tetragonal Sr2CaWO6 (I4/m); HSE; calculated lowest direct bandgap: 4.64 eV; calculated fundamental gap including spin–orbit effects: 4.59 eV; D_calc: 5.95 g/cm3; decomposition energy (negative if stable): 19 meV atom⁻¹ [experiment: Sr2CaWO6 (P21/c): band gap = 3.6 eV (powder, diffuse reflectance); Sr2CaWO6 (double perovskite, P21/c): band gap = 3.51 eV (powder, optical gap quoted from earlier work)]
monoclinic Sc2InSe4 (C2/m); HSE; calculated lowest direct bandgap: 2.16 eV; calculated fundamental gap including spin–orbit effects: 1.93 eV
Sr2AsBr (R-3m); r²SCANh; calculated lowest direct bandgap: 2.30 eV; calculated fundamental gap including spin–orbit effects: 2.20 eV; D_calc: 4.12 g/cm3; decomposition energy (negative if stable): -39 meV atom⁻¹
tetragonal Sr5O4 (I4/m); HSE; calculated lowest direct bandgap: 1.47 eV
monoclinic Ba2LaNbO6 (C2/m); HSE; calculated lowest direct bandgap: 4.67 eV
tetragonal TaO2 (I4_1/a); r²SCAN; calculated lowest direct bandgap: 0.74 eV; calculated fundamental gap including spin–orbit effects: 0.39 eV [experiment: TaO2 (P42/mnm): band gap = 0.3 eV (film, spectroscopic ellipsometry)]
monoclinic NaCuTe2 (P2_1/c); HSE; calculated lowest direct bandgap: 1.33 eV; calculated fundamental gap including spin–orbit effects: 1.00 eV
triclinic Te17Se12 (P1); r²SCAN+rVV10; calculated lowest direct bandgap: 0.70 eV
brannerite-type ZnV2O6 (C2/m); HSE; calculated lowest direct bandgap: 3.82 eV [experiment: smallest direct gap = 2.6 eV (powder, diffuse reflectance)]
trigonal CaMg2Sb2 (P-3m1); HSE; calculated lowest direct bandgap: 2.08 eV; calculated fundamental gap including spin–orbit effects: 1.17 eV
monoclinic Cu2GeS3; HSE; calculated lowest direct bandgap: 1.35 eV; calculated fundamental gap including spin–orbit effects: 1.34 eV; D_calc: 4.39 g/cm3; decomposition energy (negative if stable): -27 meV atom⁻¹ [experiment: band gap = 1.59 eV (exciton photoluminescence), density = 4.36 g/cm³]
orthorhombic perovskite BiInO3 (Pna2_1); HSE; calculated lowest direct bandgap: 4.37 eV; D_calc: 8.71 g/cm3; decomposition energy (negative if stable): 44 meV atom⁻¹
Ba4In2Te2S5 (P4/mbm); HSE; calculated lowest direct bandgap: 2.96 eV; calculated fundamental gap including spin–orbit effects: 2.76 eV
monoclinic ZnGeSbAs (Cc); HSE; calculated lowest direct bandgap: 0.77 eV; calculated fundamental gap including spin–orbit effects: 0.64 eV
triclinic Pt4Te3Cl4 (P-1); HSE06+D3; calculated lowest direct bandgap: 1.26 eV; calculated fundamental gap including spin–orbit effects: 1.00 eV; D_calc: 8.27 g/cm3; decomposition energy (negative if stable): 72 meV atom⁻¹
pyrite-type ZnSe2; HSE; calculated lowest direct bandgap: 2.01 eV; calculated fundamental gap including spin–orbit effects: 1.65 eV; D_calc: 5.89 g/cm3; decomposition energy (negative if stable): 137 meV atom⁻¹